First-principles data

compound & symmetry & theory & result & experiment \\
\hline
monoclinic sodium nickel fluoride (Na2NiF5) & C2/c & DFT-HSE06 & sizes of the largest moments within atomic spheres (Ni) 0.86 μB & - \\
monoclinic ZrH2I2Br2 & C2/m & r2SCAN+rVV10 & band centre from the valence band top (filled shells, Br 4p) -1.42 eV & - \\
orthorhombic GaAsO4 & Cmcm & DFT-r2SCAN & volume 11.2 Å³ per atom & GaAsO4 (P3121): volume 13.61 Å³/atom (173 K, diffraction) \\
orthorhombic intermetallic Pd2PtCu & Cmmm & DFT-r2SCAN & volume 14.2 Å³ per atom & - \\
hexagonal intermetallic MgAuAl & P-62m & DFT-r2SCAN & states at Fermi level with spin-orbit coupling 0.37 per eV per atom & - \\
tetragonal intermetallic SrMg2PtGa & I4mm & DFT-r2SCAN & volume 23.0 Å³ per atom & - \\
hexagonal strontium tin silicide (Sr6Sn2Si) & P-62m & DFT-r2SCAN & reflectance (450 nm) 37 %; reflectance (550 nm) 53 %; reflectance (633 nm) 51 %; reflectance (650 nm) 52 % & - \\
BaHfGeO5 & C2/c & DFT-r2SCAN & electron mass (along b) 0.43 m_e; electron mass (at 15° from [101]) 0.44 m_e; electron mass (at 11° from [10−1]) 0.61 m_e & - \\
monoclinic MnBiS2Br & C2/m & DFT-r2SCAN & elastic constant (C11) 65.7 GPa; elastic constant (C12) 30.7 GPa; elastic constant (C13) 20.0 GPa; elastic constant (C22) 93.3 GPa; elastic constant (C23) 28.2 GPa; elastic constant (C33) 67.5 GPa & - \\
monoclinic nickel chromium telluride (Ni2CrTe3) & P21/m & r2SCAN+rVV10 & net magnetic moment 0.00 μB per atom & - \\
tetragonal intermetallic IrCuZn2 & P4/mmm & DFT-r2SCAN & volume 13.0 Å³ per atom & - \\
Mg2Rh5GaP2 & P4/mbm & DFT-r2SCAN & width of hyperbolic range 0.00 eV; mean interband ε2 from 800 to 2500 nm 33 & - \\